Compound  Symmetry  System  Theory  Result  measured
YNiC2  Amm2  -  PBE+D3  V/N 11.9 Å³ per atom  -
HoPO4  I41/amd  -  MS2  isotropic modulus of rigidity 64.9 GPa; isotropic modulus of elasticity E 171 GPa; Poisson coefficient ν in the isotropic approximation 0.315; C11 270 GPa; C12 36.4 GPa; C13 111 GPa  Young's modulus = 170 GPa (polycrystal, 98% dense), Poisson's ratio = 0.299 (polycrystal, 98% dense)
rock-salt LaP  No. 225  -  AM05  calculated energy band gap 0.00 eV  -
K2Au2SnS4  P-1  on the r2SCAN+rVV10 structure  G0W0@r²SCAN  calculated energy band gap 3.21 eV  band gap = 2.78 eV